Calculated properties

compound & symmetry & system & theory & result & experiment \\
\hline
Zr4AgCu & C2/m & - & DFT-r2SCAN & a 11.96 Å; unit-cell edge length b 3.249 Å; c 6.527 Å; mass per unit volume 7.297 g/cm³; average nearest-neighbor distance ⟨d$_{NN}$⟩ 2.911 Å; cell angle beta (conventional cell) 105.7 degrees & - \\
silicon diselenide (SiSe$_2$) & C2 & -1% biaxial strain in the (001) plane & DFT-PBEsol & a 8.610 Å; unit-cell edge length b 9.973 Å; c 8.596 Å; mass per unit volume 3.413 g/cm³; average nearest-neighbor distance ⟨d$_{NN}$⟩ 2.289 Å; shortest Si–neighbor distance in the first coordination shell 2.272 Å & unstrained SiSe2 (phase not stated): density 3.665 g/cm³ \\
PtPdGeSi & P2$_1$/m & -0.5% biaxial strain in the (001) plane & DFT-PBE & a 5.714 Å; unit-cell edge length b 3.595 Å; c 6.209 Å; mass per unit volume 10.47 g/cm³; average nearest-neighbor distance ⟨d$_{NN}$⟩ 2.466 Å; shortest Ge–neighbor distance in the first coordination shell 2.547 Å & - \\
mercury(I) oxide (Hg$_2$O) & Pn$\bar{3}$m & at 1 GPa & DFT-r2SCAN & a 5.160 Å; mass per unit volume 10.09 g/cm³; average nearest-neighbor distance ⟨d$_{NN}$⟩ 2.234 Å; shortest Hg–neighbor distance in the first coordination shell 2.234 Å; distance from Hg to its farthest first-shell neighbor 2.234 Å; volumetric strain -1.851 % & - \\
W4MoCAs4 & P3m1 & - & DFT-r2SCAN & a 3.230 Å; c 16.52 Å; mass per unit volume 12.71 g/cm³; average nearest-neighbor distance ⟨d$_{NN}$⟩ 2.462 Å; shortest As–neighbor distance in the first coordination shell 2.528 Å; distance from As to its farthest first-shell neighbor 2.560 Å & - \\
SrAlGe & P$\bar{6}$m2 & - & DFT-PBEsol & a 4.287 Å; c 4.661 Å; mass per unit volume 4.191 g/cm³; average nearest-neighbor distance ⟨d$_{NN}$⟩ 2.783 Å & a = 4.294, c = 4.744 Å (X-ray diffraction) \\
B1 rubidium bromide & - & - & DFT-PBEsol & a 6.848 Å; mass per unit volume 3.421 g/cm³; average nearest-neighbor distance ⟨d$_{NN}$⟩ 3.424 Å; shortest Rb–neighbor distance in the first coordination shell 3.424 Å; distance from Rb to its farthest first-shell neighbor 3.424 Å & a = 6.877 Å (diffraction), density 3.378 g/cm³ (single crystal, 220 K) \\
AuCu I & - & +1% biaxial strain in the (001) plane & DFT-PBEsol & a 2.828 Å; c 3.618 Å; mass per unit volume 14.95 g/cm³; average nearest-neighbor distance ⟨d$_{NN}$⟩ 2.697 Å; shortest Au–neighbor distance in the first coordination shell 2.697 Å; distance from Au to its farthest first-shell neighbor 2.828 Å & unstrained AuCu (tetra-auricupride, P4/mmm): density 15.03 g/cm³; unstrained AuCu (P4/mmm): a = 2.8, c = 3.67 Å (diffraction) \\
PbRuAs$_2$ & R3m & at 4 GPa & DFT-PBEsol & a 4.024 Å; c 20.21 Å; mass per unit volume 8.055 g/cm³; average nearest-neighbor distance ⟨d$_{NN}$⟩ 2.424 Å & - \\
ordered MgSn$_{0.5}$Ge$_{0.5}$N$_2$ & Pc & - & DFT-PBEsol & a 5.330 Å; unit-cell edge length b 5.713 Å; c 8.582 Å; mass per unit volume 4.791 g/cm³; average nearest-neighbor distance ⟨d$_{NN}$⟩ 1.942 Å; cell angle beta (conventional cell) 128.3 degrees & - \\
Pb2STe & C2/m & -3% uniaxial strain along [001] & DFT-PBEsol & a 7.613 Å; unit-cell edge length b 13.34 Å; c 7.319 Å; mass per unit volume 8.182 g/cm³; average nearest-neighbor distance ⟨d$_{NN}$⟩ 2.962 Å; shortest S–neighbor distance in the first coordination shell 2.875 Å & - \\
La2YAl3O9 & P4/mmm & -0.75% biaxial strain in the (001) plane & DFT-r2SCAN & a 3.725 Å; c 11.32 Å; mass per unit volume 6.255 g/cm³; average nearest-neighbor distance ⟨d$_{NN}$⟩ 2.015 Å; shortest Y–neighbor distance in the first coordination shell 2.600 Å; distance from Y to its farthest first-shell neighbor 2.634 Å & - \\
lead metaantimonate (PbSb$_2$O$_6$) & R$\bar{3}$m & at 3 GPa & DFT-PBE & a 10.49 Å; c 11.19 Å; mass per unit volume 7.657 g/cm³; average nearest-neighbor distance ⟨d$_{NN}$⟩ 2.056 Å; shortest Pb–neighbor distance in the first coordination shell 2.413 Å; distance from Pb to its farthest first-shell neighbor 2.803 Å & - \\
KLaZr$_2$O$_6$ & I$\bar{4}$2m & -0.8% biaxial strain in the (001) plane & DFT-PBE & a 5.734 Å; c 8.504 Å; mass per unit volume 5.422 g/cm³; average nearest-neighbor distance ⟨d$_{NN}$⟩ 2.209 Å; shortest Zr–neighbor distance in the first coordination shell 2.100 Å; distance from Zr to its farthest first-shell neighbor 2.126 Å & - \\
KAg2PS4 & I-42m & - & DFT-PBE & a 6.613 Å; c 8.570 Å; mass per unit volume 3.669 g/cm³; average nearest-neighbor distance ⟨d$_{NN}$⟩ 2.345 Å & a = 6.647, c = 8.169 Å (diffraction) \\
Y2ScNb & Pmm2 & - & DFT (LDA) & a 3.211 Å; unit-cell edge length b 5.132 Å; c 5.755 Å; mass per unit volume 5.527 g/cm³; average nearest-neighbor distance ⟨d$_{NN}$⟩ 3.152 Å & - \\
Cs$_2$SiP$_2$ & Ibam & - & DFT-PBEsol & a 7.382 Å; unit-cell edge length b 14.07 Å; c 6.143 Å; mass per unit volume 3.704 g/cm³; average nearest-neighbor distance ⟨d$_{NN}$⟩ 2.745 Å; shortest Si–neighbor distance in the first coordination shell 2.280 Å & a = 7.462, b = 14.127, c = 6.196 Å (diffraction, on the paper's own axes) \\
In$_4$NPAs$_2$ & Cm & +2% biaxial strain in the (001) plane & DFT-PBE & a 13.95 Å; unit-cell edge length b 4.210 Å; c 7.061 Å; mass per unit volume 5.354 g/cm³; average nearest-neighbor distance ⟨d$_{NN}$⟩ 2.424 Å; shortest In–neighbor distance in the first coordination shell 2.210 Å & - \\
Sc$_3$TiN$_4$ & Pm$\bar{3}$m & - & DFT-PBEsol & a 4.392 Å; mass per unit volume 4.681 g/cm³; average nearest-neighbor distance ⟨d$_{NN}$⟩ 2.196 Å; shortest Sc–neighbor distance in the first coordination shell 2.196 Å; distance from Sc to its farthest first-shell neighbor 2.196 Å & - \\
ordered Ba$_{0.5}$Ca$_{0.5}$TiO$_3$ & P4/mmm & -0.8% biaxial strain in the (110) plane & DFT-PBE & a 3.946 Å; c 7.826 Å; mass per unit volume 5.030 g/cm³; average nearest-neighbor distance ⟨d$_{NN}$⟩ 2.107 Å; shortest Ti–neighbor distance in the first coordination shell 1.893 Å; distance from Ti to its farthest first-shell neighbor 2.020 Å & - \\
ordered GaTe$_{0.25}$Se$_{0.5}$S$_{0.25}$ & P3m1 & -3% biaxial strain in the (0001) plane & PBE+D3(BJ) & a 3.705 Å; c 16.18 Å; mass per unit volume 5.151 g/cm³; average nearest-neighbor distance ⟨d$_{NN}$⟩ 2.453 Å; shortest Te–neighbor distance in the first coordination shell 2.588 Å; distance from Te to its farthest first-shell neighbor 2.588 Å & - \\
K$_2$PtF$_4$ & I4/mmm & - & DFT-PBEsol & a 4.477 Å; c 12.46 Å; mass per unit volume 4.643 g/cm³; average nearest-neighbor distance ⟨d$_{NN}$⟩ 2.232 Å & - \\
Li3Al2Bi2 & C2/m & -2.4% biaxial strain in the (100) plane & DFT-PBEsol & a 16.96 Å; unit-cell edge length b 4.416 Å; c 4.261 Å; mass per unit volume 5.251 g/cm³; average nearest-neighbor distance ⟨d$_{NN}$⟩ 2.793 Å; shortest Bi–neighbor distance in the first coordination shell 2.761 Å & - \\
ordered Sn$_{0.375}$Si$_{0.625}$ & Cmm2 & +2% uniaxial strain along [100] & DFT-PBEsol & a 8.349 Å; unit-cell edge length b 8.267 Å; c 5.827 Å; mass per unit volume 4.101 g/cm³; average nearest-neighbor distance ⟨d$_{NN}$⟩ 2.477 Å; shortest Si–neighbor distance in the first coordination shell 2.407 Å & - \\